Compound	Symmetry	Functional	AFQMC bulk modulus [GPa]	V0 (AFQMC) [Å³ per atom]	AFQMC volume correction [%]	measured
K2NiF4-type Ca2GeO4	I4/mmm	AFQMC on the volume (with the RPA's size correction)	160	11.70	0.5	Ca2GeO4 (Pnma): volume = 14.46 Å³/atom (295 K, diffraction)
PbBi₂MgO₈	P2, #3	AFQMC on the volume (with the RPA's size correction)	149	12.54	-2.5	-
wurtsalt ZnZrN₂	P3m1, #156	AFQMC on the volume (with the RPA's size correction)	193	12.32	0.3	-
CeThO₄	I4₁/amd, #141	AFQMC on the volume (with the RPA's size correction)	207	13.91	-0.9	-